Calculated properties

crystal & symmetry & case & theory & remark & result & experiment \\
\hline
Mg3Y3PtCu2 & P-62m & at 4 GPa & r²SCAN & - & volume per atom 20.3 A^3/atom & - \\
Sb2S3 & - & isolated sheet, uniaxial ε = -1.6% along the shortest lattice translation & GGA-PBEsol & - & energy relative to the unstrained structure 1.402 meV atom⁻¹; σ2D (uniaxial, tensile positive) -0.701 N/m & - \\
Nb2Pt2GeSi & Pmc21 & - & PET-OMat-S (machine-learned potential) & - & wavenumber of the lowest-lying optical phonon at the Brillouin zone centre (negative if imaginary) 75.77 cm^-1 & - \\
IrCo2Ni2Al5 & R3m & - & GGA-PBEsol & - & formation enthalpy -0.67 eV per atom & - \\
beta-SnSe & - & (001) in-plane biaxial strain of +3%, no out-of-plane cell relaxation & DFT-LDA & doubtful: the gap is so narrow that the bands may be inverted & hole effective mass mh* harmonically averaged over directions 0.112 mₑ & unstrained SnSe (orthorhombic Pnma (layered, black-phosphorus-like)): hole mass 0.2 m_e (Shubnikov-de Haas oscillations) \\
Ni3Au2AgGe2 & Amm2 & - & r²SCAN & - & mean density of states in a window of roughly ±0.2 eV centred on EF 0.444 states/eV per atom & - \\
VSn2Pt2S10 & P-3m1 & - & r2SCAN+rVV10 & - & calculated band gap Eg 0.00 eV & - \\
Sn4Si7C & P3m1 & - & PET-MAD-S 1.6 (machine-learned potential) & without LO-TO splitting & top zone-centre optical mode 591 cm^-1 & - \\
CO2-III & - & pressure: 4 GPa & rev-vdW-DF2 & - & volume per atom 11.7 A^3/atom & CO2 (Pa-3) at ambient pressure: volume 14.82 Å³/atom (150 K, diffraction) \\
Ag8Ga & I4/mmm & - & PET-OMat-S (machine-learned potential) & - & formation enthalpy -0.02 eV per atom & - \\
TiCr2AlC2 & P63/mmc & sheared by +3.38% between the [11-20] and [0001] axes & GGA-PBEsol & - & nearest-neighbor distance averaged over all atoms 2.076 angstrom; smallest first-neighbour distance of titanium 2.111 angstrom; maximum distance from Ti to its first-shell neighbors 2.142 angstrom & - \\
Pb4SnSe3Te2 & R-3m & - & r2SCAN+rVV10 & - & formation enthalpy -0.54 eV per atom & - \\